Simulation summary

With DFT-r2SCAN, we obtain for CoNi4Al3 (Cmmm) a shear modulus of 92 GPa and a Young's modulus E of 235 GPa.
With DFT-r2SCAN, we obtain for Hf3GeSi5 (Cmcm) a volume per atom of 16 Å³ per atom.
Calculations on Ta8Ni32Zn8C (R3m) (ISPIN = 1) with DFT-r2SCAN yield a crystal density of 10.99 g/cm3, a cohesive energy Ec of 4.90 eV atom⁻¹ and a total density of states (TDOS) at EF of 0.799 per eV per atom.
Calculations on Ba3Sc2Cu6Pb2O5 (Pmm2) with DFT-r2SCAN yield a crystal density of 7.25 g/cm3, a formation energy with respect to competing phases of 71 meV atom⁻¹, a cohesive energy Ec of 4.94 eV atom⁻¹ and a total density of states (TDOS) at EF of 0.18 per eV per atom.
Calculations on Sc3Zr2TiC4 (C2/m) with a learned potential, on a structure that the potential relaxed and DFT didn't yield a mean atomic volume of the structure optimised with a machine-learned potential and not with DFT of 14.84 Å³ per atom, a formation energy from a machine-learning potential on its own relaxed structure without DFT relaxation of -0.715 eV atom⁻¹ and a ML-potential decomposition energy (negative if stable, structure relaxed by the potential and not by DFT) of 73 meV atom⁻¹.
Calculations on Y2Ru2O7 (yttrium ruthenate) (Fd-3m) with DFT-r2SCAN yield a crystal density of 6.25 g/cm3, a formation energy with respect to competing phases of -19 meV atom⁻¹ and a cohesive energy Ec of 6.16 eV atom⁻¹.
With r²SCAN+D4, we obtain for the (010) surface of (C16H17ONSe)(C16H17O2N) (P1) a surface formation energy of 0.1 J/m².
Calculations on MgNi2O3 (Fm-3m) (ion: O, by: vacancy, directions: 1) with HSE06 (on a learned potential's structures, which DFT didn't relax again where its forces were small, with any size correction from that potential's own relaxations, and in HSE06's lattice) (remark: here with no correction for the supercell's size) yield a HSE06 hybrid-functional diffusion barrier of oxygen vacancies along the easiest route of 2.67 eV.
Calculations on TiAg2Al5 (I4/mmm) with DFT-r2SCAN yield an incompressibility of 106 GPa.
Calculations on BeGaVO4 (Pnma) with DFT-HSE06 yield a calculated electronic band gap of 2.8 eV.
Calculations on the (001) surface of MgAl2O4 (magnesium aluminate) (Imma) with DFT-r2SCAN yield an ionization energy of 8.4 eV.
Calculations on SrAcMgO2(AsO4) (Pnma) with DFT-r2SCAN yield a volume per atom of 16 Å³ per atom.
Calculations on the (101) LiBaN surface (P4_2/mmc) with DFT-r2SCAN yield a WF of 2.3 eV.
Calculations on ScAlO3 (scandium aluminate) (P6_3cm) with DFT-HSE06 yield a calculated electronic band gap of 6.3 eV.
With r²SCAN+U, we obtain for Cs2K5Mo3O13 (P2/c) (remark: the magnetic order is undecided) a maximum on-site magnetic moment of 0.93 Bohr magnetons, a Js of 0.02 T and an E(lowest non-FM order) − E(FM) of 0.0 meV per magnetic atom.
Calculations on the (10-11) MAX-phase chromium aluminum carbide surface (ISPIN = 1) with DFT-PBEsol yield a surface formation energy of 2.5 J/m².
Calculations on the (041) Mg2NiB6 surface (Pbam) with RPBE yield a RPBE-calculated carbon adsorption energy ΔE_C* of 1.11 eV.
With DFT-PBEsol, we obtain for ordered Hf0.25Zr0.75N (Pm-3m) a volume per atom of 12 Å³ per atom.
With r²SCAN+rVV10, we obtain for GaHfSe3 (P-3m1) a magnetic moment of 0.0 Bohr magnetons per atom.
With r²SCAN+U+rVV10, we obtain for AlVO3 (R-3) a volume per atom of 9 Å³ per atom.
With DFT-r2SCAN, we obtain for MnGa3Nb11WO36 (P1) a crystal density of 5.36 g/cm3, a formation energy with respect to competing phases of 82 meV atom⁻¹ and a cohesive energy Ec of 6.34 eV atom⁻¹.
With r²SCAN+U, we obtain for BaNiO2 (Cmcm) a volume per atom of 16 Å³ per atom. In experiments on it, the volume is 15.58 Å³/atom (diffraction).
Calculations on Cs2ZrO3 (cesium zirconate) (Cmcm) with r²SCAN+rVV10 yield a crystal density of 4.43 g/cm3, a formation energy with respect to competing phases of 106 meV atom⁻¹ and a cohesive energy Ec of 5.31 eV atom⁻¹. Measurements on it find a density of 5.2 g/cm³ (orthorhombic, theoretical (X-ray) density).
With DFT-HSE06, we obtain for AgIn27As27I (R3) a volume per atom of 29 Å³ per atom.